Calculations on Zn$_5$In$_2$Te$_8$ [P2] with r²SCAN+rVV10 yield a net magnetization of 0.00 μB per atom.
Calculations on Hf$_5$Ga$_3$ [I4/mcm] with GGA-PBEsol yield a bulk modulus of 127 GPa.
Experimentally, Nd2S3 (Pnma) has a density of 5.45 g/cm³ (α, x-ray). With HSE06+D3, we obtain for α-dineodymium trisulfide a mass density of 5.63 g/cc and a signed distance to the hull of all other phases (positive above) of -88 meV/atom.
Calculations on InAlSb$_2$ [P$\bar{4}$m2] with HSE yield a calculated E$_{gap}$ of 1.20 eV.
Calculations on BaBAsO5 [P3121] with r²SCAN yield a net magnetization of 0.00 μB per atom.
With derived from AFQMC on cohesion (with the RPA's size correction), we obtain for K2LiSb [Cmcm] a correlation contribution to E$_{coh}$ of 1.00 eV/atom.
Calculations on TiIn [P4/mmm] with r²SCAN yield a V/N of 19.4 Å³/atom.
With r²SCAN, we obtain for the (112) facet of Mn$_3$Ga$_2$Al$_2$ [C2/m] a vacuum work function of 4.41 eV.
With r²SCAN, we obtain for Mn3Se2S4 [Pbca] a V/N of 19.7 Å³/atom.
With spin-polarised G₀W₀@HSE06 (with r²SCAN+U's spin-orbit coupling added), we obtain for BaNi4O8 [R-3m] a conduction-band-edge exchange splitting ΔE$_{ex}$ (G₀W₀/HSE06 + SOC) of 0.00 eV, an E$_g$ (HSE06+G0W0+SOC) of 2.01 eV and a HSE06+G0W0+SOC energy of the lowest empty d level relative to the conduction band minimum of 0.00 eV.
Calculations on the (02$\bar{2}$1) facet of KLi$_2$YI$_6$ [R3] with r²SCAN+rVV10 (remark: perhaps lowered by a distortion) yield a surface formation energy of 0.21 J/m².
In the lab, NaYS2 (R-3m) shows a band gap of 4.01 eV (doped, band edge in photoluminescence excitation). Calculations on sodium yttrium sulfide [R$\bar{3}$m] with HSE yield a calculated E$_{gap}$ of 3.27 eV.
Calculations on Al2SnO5 [Pnnm] with HSE yield a calculated smallest direct gap of 4.43 eV, a mass density of 4.20 g/cc and a signed distance to the hull of all other phases (positive above) of 199 meV/atom.
Calculations on HfV$_3$O$_9$ [C2] with r²SCAN+U yield a bulk modulus of 79 GPa.
With a photovoltaic cell's simulation (drift-diffusion, with HSE06's gap and AMSET on r²SCAN's bands), we obtain for Na3BiO3 [I-43m] a PCE under solar illumination of 0 %.
Calculations on Sc$_2$IrIn$_8$ [P4/mmm] with r²SCAN yield a calculated E$_{gap}$ of 0.00 eV.
Calculations on Ir<sub>2</sub>CrTiB<sub>2</sub> [No. 189] with r²SCAN yield a mass density of 12.40 g/cc, a signed distance to the hull of all other phases (positive above) of 44 meV/atom, an atomisation energy per atom of 6.44 eV/atom and a density of states at the Fermi level of 0.30 per eV per atom.
Experimentally, GaP (F-43m) has a surface energy of 2.6 J/m² (single crystal, (100) face, indentation bend fracture). With r²SCAN, we obtain for the (331) facet of rock-salt gallium monophosphide (remark: perhaps lowered by a distortion) a surface formation energy of 0.24 J/m².
Calculations on Lu$_5$Ni$_2$Bi [I4/mcm] with r²SCAN+DMFT at 600 K with a fixed double counting, paramagnetic yield a DMFT gap in the paramagnetic phase of 0.0 eV, a DMFT mass enhancement of 1.03, a Sommerfeld coefficient γ per formula unit from DMFT of 18.9 mJ/(mol K²), a maximum DMFT instantaneous local moment √⟨m_z²⟩ of 1.00 μB and a largest long-time local moment (z component, paramagnetic DMFT) of 0.03 μB.
Measurements on Ba2GaGeN (P21/m) find a volume of 26.90 Å³/atom (diffraction). With r²SCAN, we obtain for Ba$_2$GaGeN [P2$_1$/m] a V/N of 27.0 Å³/atom.
With G₀W₀@r²SCAN, before the exciton, we obtain for Li2CdGeS4 [Pmn21] a calculated G₀W₀ quasiparticle gap (excitonic effects neglected) of 4.11 eV.
Calculations on the (110) facet of NbRhSn [F$\bar{4}$3m] with r²SCAN yield a vacuum work function of 4.30 eV.
With r²SCAN, we obtain for YTiO3F [C2/m] a mass density of 4.16 g/cc, a signed distance to the hull of all other phases (positive above) of 38 meV/atom and an atomisation energy per atom of 6.78 eV/atom.
Calculations on InGeSe$_3$ [P$\bar{3}$1m] with G₀W₀@r²SCAN yield a calculated minimum direct gap minus fundamental gap from G0W0, excluding exciton binding of 0.40 eV.
Calculations on SrCa$_2$(PO$_4$)$_2$ [R$\bar{3}$m] with r²SCAN yield a mass density of 3.88 g/cc, a signed distance to the hull of all other phases (positive above) of 21 meV/atom and an atomisation energy per atom of 5.85 eV/atom.
Calculations on cobalt(II) aluminate [Fd$\bar{3}$m] with derived from the RPA on the spins' coupling (on r²SCAN+U's orbitals) yield a RPA energy of the ferromagnetic state relative to the most stable antiparallel order of 8 meV per magnetic atom.
With r²SCAN, we obtain for the (010) facet of CsYMnSe$_3$ [Cmcm] a surface formation energy of 0.26 J/m².
Calculations on CaAu$_2$Cd$_5$ [Immm] with GGA-PBEsol yield a bulk modulus of 56 GPa.
With r²SCAN+rVV10, we obtain for the (100) facet of LiSiBO$_4$ [I$\bar{4}$] an IP of 7.72 eV.
Calculations on the (100) surface of Li2SrSiS4 [I-42m] with r²SCAN yield an IP of 6.57 eV.
With GGA-PBEsol, we obtain for half-Heusler YNiSb (element: Y) (remark: with PBEsol standing in) a mean shielding of ⁸⁹Y of 1241 ppm.
With r²SCAN+rVV10, we obtain for the (201) facet of GeI$_2$Br$_2$ [C2/c] a surface formation energy of 0.11 J/m².